Computed values

r2SCAN+rVV10 run on C4H6AgN3 (space group Pna2_1) finished: atomic volume = 9 Å^3/atom [observed: volume = 9.96 Å³/atom (143 K, diffraction)]
r2SCAN run on CsNiHfS3 (space group Cmcm) finished: atomic volume = 23 Å^3/atom
r2SCAN run on Ti12RhIn3 (space group P4/mmm) finished: atomic volume = 18 Å^3/atom
r2SCAN+rVV10 run on TlReCl6 (space group C2/c) finished: atomic volume = 26 Å^3/atom